Ca2CoTeO6 (P21/c), neutral O vacancy (site 3 of 3), 40-atom cell; HSE12s; computed largest Eg near the Fermi energy: 3.236 eV; computed E_gap (HOMO-LUMO): 3.236 eV; total magnetic moment per cell: 12 μ_B; maximum local spin moment: 2.756 μ_B
Hf₂S₃Te, neutral Te-on-S antisite defect (site 3 of 3) in a sheet, 36-atom cell, chemical potentials of the pure elements; r2SCAN+SOC (remark: doubtful: it includes the strain energy of another functional's geometry); formation energy E_f: 1.33 eV
rhombohedral NiPt₃O₈ (R-3m), two-dimensional crystal, 2 layers thick; PBEsol+DMFT; largest local d moment surviving at long times in the paramagnet: 0.163 μ_B; largest instantaneous d-shell magnetic moment: 1.230 μ_B
anti-CdI2-type Ti₂O, F on the O site, 1/9 substitution; r²SCAN; substitution energy E_sub: 2.09 eV
monoclinic MoTaSe₄ (Pm), two-dimensional crystal, layer count 1; optPBE-vdW; work function Φ: 5.64 eV
BaInTaO5 (C2/c), (010) surface, 9.7 Å film; r²SCAN; surface formation energy: 2.01 J m-2
tetragonal Ir₄Ru (100) (I4/m), 15.1 Å thick film; r2SCAN+rVV10; surface formation energy: 4.03 J m-2
monoclinic Ga₂BP₃ (010) (Cm), 10.9 Å thick film; r²SCAN; surface formation energy: 0.92 J m-2
calciotantite (Ta₄CaO₁₁); r²SCAN; computed largest Eg near the Fermi energy: 4.087 eV; computed E_gap (HOMO-LUMO): 4.087 eV [observed: band gap = 4.5 eV (optical transmission)]
Mg4Ag5AuInHg (P2/m); PET-MAD-S 1.6 (machine-learned potential); average volume per atom: 18.3 Å3/atom
tetragonal Al₂Cu₃Au (001) (I4₁/amd), 5.7 Å thick film; r²SCAN (remark: doubtful); work function Φ: 4.56 eV
Ag2HgGeS3Se (Cm), (010) surface, 11.9 Å film; r²SCAN; VBM depth below vacuum: 6.20 eV
orthorhombic CdZn₂S₃ (110) (Cmc2₁), 11.7 Å thick film; r²SCAN; VBM depth below vacuum: 6.28 eV
hexagonal ZnCaPH (P6₃mc); PET-OMAD-S (machine-learned potential); Hill shear modulus: 51.50 GPa; modulus of elasticity (Hill average): 121.1 GPa; elastic constant C11: 145.1 GPa; elastic constant C12: 26.71 GPa; elastic constant C13: 29.68 GPa; elastic constant C33: 103.4 GPa
monoclinic ZnCd₂SeTe₂ (010) (Cm), 6.6 Å thick film; HSE; computed energy band gap: 2.42 eV
orthorhombic Pt₃Ti₂ (001) (Cmcm), 9.2 Å thick film; HSE; computed energy band gap: 0.00 eV
monoclinic In₂Cu₂Sb (110) (C2/m), 10.5 Å thick film; PET-MAD-S 1.6 (machine-learned potential); surface formation energy: 0.28 J m-2
cubic RuPu (Pm-3m); GGA-PBEsol (remark: doubtful); magnetic moment per atom: 2.19 Bohr magnetons per atom
triclinic S₄O₁₅I₂ (P1), Se on the I site (site 1 of 2), with 25% selenium; HSE06+D3(BJ); computed E_gap (HOMO-LUMO): 2.098 eV; total magnetic moment per cell: 1 μ_B
Cu2Al3 (P-3m1), Ta substituting for Al (6-fold site), 1 in 27; GGA-PBEsol; substitution energy E_sub: 1.95 eV
orthorhombic Al₄AgNiCo₂ (Cmmm); BEEF-vdW (remark: doubtful: it includes the strain energy of another functional's geometry); formation energy from the elements: -0.42 eV atom⁻¹
monoclinic CuPtLa₃ (010) (C2/m), 8.1 Å thick film; optB88-vdW; DOS near EF (about ±0.2 eV): 1.022 states/eV per atom
HfSSe (C2/m), sheet, 2 layers; LDA; E_vac − E_CBM: 5.39 eV
tetragonal Sn₇Ru₅ (I4mm), Si on the Sn site (site 3 of 3), 1/21 substitution; r²SCAN; DOS near EF (about ±0.4 eV): 0.656 states/eV per atom